Be2SSe in P-4m2, tetragonal, ε_[110] = -1.6%, uniaxial; r2SCAN0; calculated smallest direct gap 4.578 eV
AlN in P42/mnm; HSE06; calculated smallest direct gap 5.252 eV; vs expt.: AlN (F-43m): smallest direct gap = 5.93 eV (film, spectroscopic ellipsometry)